DFT results

Crystal; Symmetry; System; Theory; Result; experimental value
CrCu5; Cmmm; -; MACE-MPA-0 (machine-learned potential); formation energy per atom 0.15 eV/atom; -
rhombohedral InAl6P7; R3m, rhombohedral; -2% axial strain in the [11-20] direction; r2SCAN; "direction-averaged hole mass m_h (harmonic mean) 0.409 mₑ; elastic strain energy 3.555 meV per atom; axial stress under uniaxial loading (tensile positive) -2.699 GPa"; -
rhombohedral chromium silicon telluride (CrSiTe3); R-3, rhombohedral; -; rev-vdW-DF2; net magnetization 0.60 μ_B/atom; saturation moment per atom 0.56 μB (single crystal, 2 K, vibrating sample magnetometry)
trigonal RhSeBr; P3m1, trigonal; -; HSE06; computed band gap E_g 1.80 eV; -